DFT results

[MACE-MPA-0 (machine-learned potential)] rhombohedral Li2SbNbO6 [R-3, rhombohedral]: shear modulus (Hill average) = 91.58 GPa, Young's modulus (Hill average) = 223.2 GPa, elastic constant C11 = 252.5 GPa, elastic constant C12 = 55.32 GPa, elastic constant C13 = 84.91 GPa, elastic constant C33 = 233.6 GPa
[LDA] tetragonal NiRu [P4/mmm, tetragonal]: density of states within about 0.2 eV of the Fermi level = 1.245 states/eV per atom, mean Fermi velocity = 4.072 10⁵ m/s
[MACE-MPA-0 (machine-learned potential)] cubic MnFeIn4O8 [F-43m, cubic], (001) in-plane biaxial strain of -1% (remark: not the ground state): energy relative to the unstrained cell = 1.494 meV/atom, mean in-plane stress, positive in tension = -1.747 GPa
[PBE] CsCl-type AlRu: density of states within about 0.2 eV of the Fermi level = 0.805 states/eV per atom, mean Fermi velocity = 5.485 10⁵ m/s
[PBEsol] rhombohedral LaYAl2O6 [R32, rhombohedral], (0001) in-plane biaxial strain of -2.4%: lowest optical phonon at the zone centre (negative if imaginary) = -117.0 cm⁻¹, mean electronic relative permittivity = 4.528, long-wavelength refractive index (mean over directions) = 2.128, birefringence (extraordinary less ordinary index) = -0.025
[r²SCAN] tetragonal CaMnSi [P4/nmm, tetragonal]: density of states within about 0.2 eV of the Fermi level = 0.664 states/eV per atom, spin polarisation near the Fermi level = -44.23 %, largest spin moment on one atom = 2.618 μB; vs measured: ordered moment 3.27 μB (powder, for Mn, neutron diffraction)
[r²SCAN] monoclinic ZrPtS4 [P2/m, monoclinic], (100) in-plane biaxial strain of +0.75%: mean electron mass = 0.46 m_e
[PBEsol] orthorhombic Cr3AlB4 [Pmmm, orthorhombic], uniaxial [010] strain of -1.5%: calculated band gap = 0.0 eV